karrooite (MgTi2O5) (No. 63), -1% isotropic strain within the (100) plane | PET-OMAD-S (machine-learned potential) | cell volume per atom 11.2 A^3/atom [measured: unstrained MgTi2O5 (Cmcm): volume 11.37 Å³/atom (diffraction)]
NaLaZr2O6 (No. 123), under 2 GPa | DFT-LDA | calculated band gap 3.12 eV
NbS2, sheet, +3% biaxial strain in its plane | DFT (PBE) (remark: without LO-TO splitting) | highest optical phonon frequency at Γ 363 cm-1
Ga5AlP6 (No. 21), +2.4% isotropic strain within the (001) plane | DFT (PBEsol) | lowest ω_opt(Γ) (< 0 if imaginary) 95.52 cm-1
HgGaS2 (P-6m2) | PET-OMAD-S+D3(BJ) (machine-learned potential) (remark: without LO-TO splitting) | highest optical phonon frequency at Γ 292 cm-1
Mn3Fe3Pb2 (No. 187) | DFT (PBEsol) | theoretical density 11.03 g/cm3 | average nearest-neighbor distance 2.504 Å | a-axis lattice constant 5.549 Å | c-axis lattice parameter 4.216 Å | ⟨d⟩ from the Pb site to its 12 NNs 2.781 Å
YSc2Al3N6 (No. 156) | PET-OMAD-S (machine-learned potential) (remark: without LO-TO splitting) | highest optical phonon frequency at Γ 723 cm-1
LiCoGe2O6 (C2/c) | PBE+U | a-axis lattice constant 10.30 Å | lattice parameter b 8.445 Å | c-axis lattice parameter 5.628 Å | conventional unit cell angle β 110.3 °
Zn6SeTe5 (No. 156), uniaxial strain ∥ [1-100]: +2% | HSE06@PBE | calculated smallest direct gap 1.460 eV
Nb4CO3 (No. 47), using the Nb4CN3 cell parameters | DFT (PBEsol) (remark: doubtful: the k-mesh, or the interpolation on it, may be too coarse) | D(E) averaged from about 0.2 eV below to about 0.2 eV above E_F 0.504 states/eV per atom
Zn2SeTe (No. 156) | vdW-DF-C09 | calculated smallest direct gap 0.708 eV [measured: ZnSe0.5Te0.5 (alloy, F-43m): band gap 2.3 eV]
Cs2AgSbBr6 double perovskite (Fm-3m), -3% biaxial strain in the (001) plane, other dimensions held | DFT (PBEsol) | strain energy per atom 14.76 meV/atom | average in-plane stress (σ_xx + σ_yy)/2 (tensile > 0) -2.503 GPa
InSbNP (No. 156) | PBE+D3(BJ) | E_f 0.32 eV atom⁻¹
ZrAlN2 (No. 164) | DFT (PBE) | E_f -1.12 eV atom⁻¹
CuAu-I-type PdMn | DFT (PBE) (remark: not the ground state) | cell volume per atom 15.2 A^3/atom [measured: volume 14.84 Å³/atom (diffraction)]
Ba2CoReO6 (No. 139), using the Sr2CoReO6 cell parameters | DFT (PBE) | magnetization M 0.20 μB per atom